Q: What does DFT (PBE) give for neutral V_Nb (next to 4 C and 2 N) in Nb2CN in Pmm2, no. 25 (32-atom simulation cell)?
A: The mean outward NN displacement Δr around the defect is 0.156 Å and the largest atomic shift in the host crystal is 0.194 Å.

Q: What does AM05 give for scheelite lutetium orthovanadate?
A: The theoretical electronic band gap is 2.52 eV.
Experimentally, LuVO4 (I41/amd) has a band gap of 3.76 eV (optical absorption).

Task: estimate the r²SCAN+rVV10 result for the (010) surface of CoP2 in P21/c (5.5 Å film).
Answer: CBM depth below vacuum 4.94 eV

Q: What does EAM (force field) give for the (010) surface of Fe2CoNi in Cm (6.3 Å film)?
A: The specific surface energy is 1.93 J/m^2.